r2SCAN meta-GGA run on CuPdLa2Ge2 (space group P-6m2), +1.6% axial strain in the [1-100] direction finished: lattice parameter a = 4.357 angstrom, c-axis lattice parameter = 8.417 angstrom, mass density = 7.197 g/cm³, mean nearest-neighbour distance = 2.745 angstrom, min. La–1NN distance = 3.245 angstrom, largest La–ligand distance in the first coordination shell = 3.306 angstrom
r2SCAN meta-GGA run on SnSi7 (space group P-4m2), -1% biaxial strain in the (001) plane finished: lattice parameter a = 3.900 angstrom, c-axis lattice parameter = 11.27 angstrom, mass density = 3.053 g/cm³, mean nearest-neighbour distance = 2.384 angstrom, min. Sn–1NN distance = 2.536 angstrom, largest Sn–ligand distance in the first coordination shell = 2.536 angstrom
HSE06 hybrid DFT run on Ga3AgAs2Se2 (space group P-4m2) finished: lattice parameter a = 4.008 angstrom, c-axis lattice parameter = 12.00 angstrom, mass density = 5.385 g/cm³, mean nearest-neighbour distance = 2.478 angstrom
r2SCAN meta-GGA run on Al2GaN3 (space group P-3m1), at p = 2 GPa finished: lattice parameter a = 2.891 angstrom, c-axis lattice parameter = 7.089 angstrom, mass density = 5.361 g/cm³, mean nearest-neighbour distance = 2.034 angstrom, min. N–1NN distance = 2.022 angstrom, largest N–ligand distance in the first coordination shell = 2.083 angstrom
r2SCAN meta-GGA run on Cd4MgTe5 (space group Imm2) finished: lattice parameter a = 4.632 angstrom, cell parameter along the b axis = 23.12 angstrom, c-axis lattice parameter = 6.529 angstrom, mass density = 5.283 g/cm³, mean nearest-neighbour distance = 2.822 angstrom, mean nearest-neighbour (NN) distance of tellurium for a coordination number of 4 = 2.832 angstrom
r2SCAN meta-GGA run on MgZrIrNi (space group F-43m) finished: lattice parameter a = 6.319 angstrom, mass density = 9.647 g/cm³, mean nearest-neighbour distance = 2.736 angstrom
r2SCAN meta-GGA run on Cs5H3F2 (space group C2/m), (001) biaxial strain, ε = -1.2% finished: lattice parameter a = 14.35 angstrom, cell parameter along the b axis = 4.328 angstrom, c-axis lattice parameter = 10.86 angstrom, mass density = 3.993 g/cm³, mean nearest-neighbour distance = 3.052 angstrom, min. Cs–1NN distance = 3.017 angstrom
r2SCAN meta-GGA run on B3As2Sb (space group Imm2) finished: lattice parameter a = 3.490 angstrom, cell parameter along the b axis = 10.47 angstrom, c-axis lattice parameter = 4.946 angstrom, mass density = 5.584 g/cm³, mean nearest-neighbour distance = 2.098 angstrom, mean nearest-neighbour (NN) distance of arsenic for a coordination number of 4 = 2.090 angstrom
r2SCAN+rVV10 run on Zr3Se4Te2 (space group P-3m1) finished: lattice parameter a = 3.852 angstrom, c-axis lattice parameter = 19.20 angstrom, mass density = 5.686 g/cm³, mean nearest-neighbour distance = 2.737 angstrom
HSE06 hybrid DFT run on Cu2NaKSe2 (space group P-3m1), (0001) biaxial strain, ε = -1% finished: lattice parameter a = 4.128 angstrom, c-axis lattice parameter = 8.983 angstrom, mass density = 4.349 g/cm³, mean nearest-neighbour distance = 2.675 angstrom, min. Na–1NN distance = 3.112 angstrom, largest Na–ligand distance in the first coordination shell = 3.149 angstrom
HSE06 hybrid DFT run on LuScCu2O2Se2 (space group P4mm) finished: lattice parameter a = 3.755 angstrom, c-axis lattice parameter = 8.762 angstrom, mass density = 7.216 g/cm³, mean nearest-neighbour distance = 2.312 angstrom
r2SCAN meta-GGA run on RbNaNb2O6 (space group Pm) (remark: doubtful: the cell's symmetry or starting geometry may have kept it from a lower structure) finished: lattice parameter a = 4.195 angstrom, cell parameter along the b axis = 3.954 angstrom, c-axis lattice parameter = 7.898 angstrom, conventional-cell β = 90.02 degrees
HSE06 hybrid DFT run on SnCdPbS3 (space group P3m1) finished: lattice parameter a = 4.072 angstrom, c-axis lattice parameter = 9.928 angstrom, mass density = 6.227 g/cm³, mean nearest-neighbour distance = 2.839 angstrom, min. S–1NN distance = 2.753 angstrom, largest S–ligand distance in the first coordination shell = 2.982 angstrom
r2SCAN meta-GGA run on Al3NiRu2 (space group P-3m1), at p = 2.5 GPa finished: lattice parameter a = 4.149 angstrom, c-axis lattice parameter = 5.061 angstrom, mass density = 7.523 g/cm³, mean nearest-neighbour distance = 2.510 angstrom, min. Ru–1NN distance = 2.500 angstrom, largest Ru–ligand distance in the first coordination shell = 2.560 angstrom
r2SCAN meta-GGA run on Zn5Cu4 (space group I4/mmm) finished: lattice parameter a = 8.130 angstrom, c-axis lattice parameter = 3.437 angstrom, mass density = 8.493 g/cm³, mean nearest-neighbour distance = 2.552 angstrom, min. Cu–1NN distance = 2.549 angstrom, largest Cu–ligand distance in the first coordination shell = 2.717 angstrom
r2SCAN meta-GGA run on fluorite-type Sn2Pt finished: lattice parameter a = 6.484 angstrom, mass density = 10.54 g/cm³, mean nearest-neighbour distance = 2.808 angstrom; vs expt.: a = 6.425 Å (fluorite type)
r2SCAN meta-GGA run on FeB2 (space group Pnma) finished: lattice parameter a = 4.788 angstrom, cell parameter along the b axis = 4.776 angstrom, c-axis lattice parameter = 3.714 angstrom, mass density = 6.058 g/cm³, mean nearest-neighbour distance = 1.826 angstrom, min. B–1NN distance = 1.731 angstrom
r2SCAN meta-GGA run on AuLa2LiO2Te2 (space group P-4m2) finished: lattice parameter a = 4.240 angstrom, c-axis lattice parameter = 9.690 angstrom, mass density = 7.330 g/cm³, mean nearest-neighbour distance = 2.608 angstrom, min. Te–1NN distance = 2.801 angstrom, largest Te–ligand distance in the first coordination shell = 2.801 angstrom
r2SCAN meta-GGA run on B20 CoSi (space group P213) finished: lattice parameter a = 4.383 angstrom, mass density = 6.865 g/cm³, mean nearest-neighbour distance = 2.293 angstrom, min. Co–1NN distance = 2.293 angstrom, largest Co–ligand distance in the first coordination shell = 2.696 angstrom; vs expt.: a = 4.442 Å (cubic B20, 300 K, powder x-ray diffraction), density = 6.5 g/cm³ (B20)
r2SCAN meta-GGA run on Mo2RuIr5Al4 (space group I4/mmm) finished: lattice parameter a = 4.085 angstrom, c-axis lattice parameter = 19.84 angstrom, mass density = 13.66 g/cm³, mean nearest-neighbour distance = 2.594 angstrom, min. Al–1NN distance = 2.543 angstrom, largest Al–ligand distance in the first coordination shell = 3.030 angstrom
GGA-PBEsol run on InSc2MgN (space group P4/mmm) finished: lattice parameter a = 4.412 angstrom, c-axis lattice parameter = 4.335 angstrom, mass density = 4.782 g/cm³, mean nearest-neighbour distance = 2.368 angstrom
HSE06 hybrid DFT run on CsK2RhCl6 (space group R-3), at 6 GPa finished: lattice parameter a = 6.488 angstrom, c-axis lattice parameter = 20.59 angstrom, mass density = 3.497 g/cm³, mean nearest-neighbour distance = 2.511 angstrom, average distance from the K site to its 6 nearest neighbors = 2.910 angstrom
r2SCAN meta-GGA run on Al2Ag2Se3Te (space group C2), (001) biaxial strain, ε = -3% finished: lattice parameter a = 12.27 angstrom, cell parameter along the b axis = 5.861 angstrom, c-axis lattice parameter = 6.345 angstrom, mass density = 5.196 g/cm³, mean nearest-neighbour distance = 2.475 angstrom, min. Al–1NN distance = 2.380 angstrom
r2SCAN+D3(BJ) run on Zr3S2Se4 (space group R3), +2% axial strain in the [0001] direction finished: lattice parameter a = 6.483 angstrom, c-axis lattice parameter = 18.62 angstrom, mass density = 4.806 g/cm³, mean nearest-neighbour distance = 2.618 angstrom, min. Se–1NN distance = 2.689 angstrom, largest Se–ligand distance in the first coordination shell = 2.697 angstrom